Simulation summary

formula, space group, case, lab value, functional, remark, result
CaPbTi2O6, Amm2, "neutral native O interstitial, 40-atom cell", -, HSE, -, calculated largest Eg near the Fermi energy 3.530 eV; calculated occupied-unoccupied gap 3.530 eV
CoAlCl6, -, 2D slab, -, PBEsol+U, -, calculated largest Eg near the Fermi energy 2.152 eV; calculated occupied-unoccupied gap 2.152 eV
Sc2Zn2O5, P-3m1, -, -, GW (G0W0 from r²SCAN), -, calculated largest Eg near the Fermi energy 4.586 eV; calculated occupied-unoccupied gap 4.586 eV
NaBaAgSnS4, I-4, -, -, DD-RSH-CAM, -, calculated largest Eg near the Fermi energy 2.933 eV; calculated occupied-unoccupied gap 2.933 eV
Ca2SbAt, R-3m, "S substituting for At, 1 in 7", -, HSE, -, calculated largest Eg near the Fermi energy 1.513 eV; calculated occupied-unoccupied gap 0.000 eV
Sr2AuSb, Fm-3m, "neutral vacant Sr site, 32-atom cell", -, r²SCAN+D4, -, calculated largest Eg near the Fermi energy 0.866 eV; calculated occupied-unoccupied gap 0.000 eV
YAgHfS4, Imma, "neutral Ag antisite on the Y site, 28-atom cell", -, GGA-PBEsol, -, calculated largest Eg near the Fermi energy 0.283 eV; calculated occupied-unoccupied gap 0.000 eV
Zn26FeSe27, F-43m, -, -, r²SCAN, -, calculated largest Eg near the Fermi energy 0.955 eV; calculated occupied-unoccupied gap 0.000 eV
Cs2SrCdAs2, P-4m2, "P-on-As substitution, 1 in 16", -, HSE, -, calculated largest Eg near the Fermi energy 1.237 eV; calculated occupied-unoccupied gap 1.237 eV
Ba2AgCuTe2F2, P-4m2, -, -, GGA-PBEsol, -, calculated largest Eg near the Fermi energy 1.307 eV; calculated occupied-unoccupied gap 1.307 eV
α-cristobalite SiO2, P41212, -, SiO2 (phase not stated): band gap = 9.0 eV (300 K), SCAN+rVV10, -, calculated largest Eg near the Fermi energy 6.171 eV; calculated occupied-unoccupied gap 6.171 eV
H8CdCuO4Cl4, P-1, -, -, DD-RSH-CAM, doubtful, calculated largest Eg near the Fermi energy 6.481 eV
Sr2MgMoO6, P-1, -, "optical gap = 2.7 eV (at room temperature, from the onset of optical absorption)", HSE, -, calculated largest Eg near the Fermi energy 3.597 eV; calculated occupied-unoccupied gap 3.597 eV
SrCa2WN4, Pmn21, "neutral vacant N site (site 1 of 3), 32-atom cell", -, DFT-LDA, -, calculated largest Eg near the Fermi energy 1.594 eV; calculated occupied-unoccupied gap 0.169 eV
NaSr2LaS4, P2/m, "neutral La antisite on the Sr site (site 2 of 2), 32-atom cell", -, HSE, -, calculated largest Eg near the Fermi energy 2.628 eV; calculated occupied-unoccupied gap 0.000 eV
BaMgTe2O7, Ama2, "Sr substituting for Ba, 1 in 4", -, r²SCAN, -, calculated largest Eg near the Fermi energy 2.779 eV; calculated occupied-unoccupied gap 2.779 eV
In4GaAlP6, P3m1, "neutral In vacancy (site 1 of 4), 48-atom cell", -, DFT-LDA, -, calculated largest Eg near the Fermi energy 0.269 eV; calculated occupied-unoccupied gap 0.000 eV
α-arsenic telluride, C2/m, "vanadium-on-Te substitution (site 1 of 3), 5.56% V", "undoped As2Te3 (monoclinic, C2/m): band gap = 1.0 eV (0 K)", HSE06+D3(BJ), "doubtful: the k-mesh, or the interpolation on it, may be too coarse", calculated largest Eg near the Fermi energy 0.252 eV; calculated occupied-unoccupied gap 0.252 eV
Li2InAlSe4, I-42m, "neutral Al antisite on the Li site, 40-atom cell", -, DD-RSH-CAM, -, calculated largest Eg near the Fermi energy 2.469 eV; calculated occupied-unoccupied gap 0.068 eV
Ag2SnSe3, Fdd2, "Cd-on-Ag substitution (site 1 of 3), 1 in 8", "undoped Ag2SnSe3 (phase not stated): band gap = 0.81 eV (293 K, photoelectric gap, photoconductivity)", optB86b-vdW, -, calculated largest Eg near the Fermi energy 0.378 eV; calculated occupied-unoccupied gap 0.000 eV
V2CrGaO6, R3, -, -, r²SCAN, doubtful, calculated largest Eg near the Fermi energy 0.680 eV
baddeleyite (zirconia), -, "Bi-on-Zr substitution, 1 in 16", undoped ZrO2 (P21/c): band gap = 5.5 eV, EV93, -, calculated largest Eg near the Fermi energy 2.605 eV; calculated occupied-unoccupied gap 0.229 eV
24R-silicon carbide, -, -, "band gap = 2.73 eV (24R, indirect, exciton energy gap (exciton binding energy not added), low temperature, optical absorption and luminescence)", HSEsol, -, calculated largest Eg near the Fermi energy 2.555 eV; calculated occupied-unoccupied gap 2.555 eV
ordered Ga0.125Al0.875N, Amm2, "neutral vacant Al site (site 3 of 5), 48-atom cell", -, DD-r²SCANH, "doubtful: a hybrid seldom loses a moment, so this one has probably kept a false state from its start", calculated largest Eg near the Fermi energy 3.189 eV; calculated occupied-unoccupied gap 0.000 eV; total spin magnetic moment of the cell 0.000 Bohr magnetons; maximum site-projected spin moment 0.511 Bohr magnetons
K2As3, Fmmm, "neutral vacant K site (8-fold site), 30-atom cell", -, vdW-DF-cx, -, calculated largest Eg near the Fermi energy 0.541 eV; calculated occupied-unoccupied gap 0.000 eV
Pt3CdO6, Cmmm, -, -, DD-r²SCANH, -, calculated largest Eg near the Fermi energy 0.963 eV; calculated occupied-unoccupied gap 0.963 eV
magnesium sesquicarbide, Pnnm, "Bi-on-Mg substitution, 1 in 16", -, optB88-vdW, -, calculated largest Eg near the Fermi energy 0.875 eV; calculated occupied-unoccupied gap 0.000 eV
CsKNa2Te2, P4mm, "Br substituting for Te (site 2 of 2), 1 in 8", -, r²SCAN, -, calculated largest Eg near the Fermi energy 2.254 eV; calculated occupied-unoccupied gap 0.000 eV
BeCd3Te4, I-42m, "Ga-on-Cd substitution (site 1 of 2), 1 in 15", -, r²SCANh, -, calculated largest Eg near the Fermi energy 1.091 eV; total spin magnetic moment of the cell 1 Bohr magnetons; maximum site-projected spin moment 0.205 Bohr magnetons
CsKMgPb, P21/m, "Be-on-Mg substitution, 1 in 8", -, HSE, -, calculated largest Eg near the Fermi energy 0.436 eV; calculated occupied-unoccupied gap 0.436 eV
CsTlTe, P3m1, "Zn-on-Tl substitution, 1 in 9", -, HSE, -, calculated largest Eg near the Fermi energy 1.678 eV; calculated occupied-unoccupied gap 0.000 eV
Cd7Se5Te2, I-4m2, "neutral Cd-on-Te antisite, 28-atom cell", -, HISS, -, calculated largest Eg near the Fermi energy 1.002 eV; calculated occupied-unoccupied gap 0.000 eV; maximum site-projected spin moment 0.048 Bohr magnetons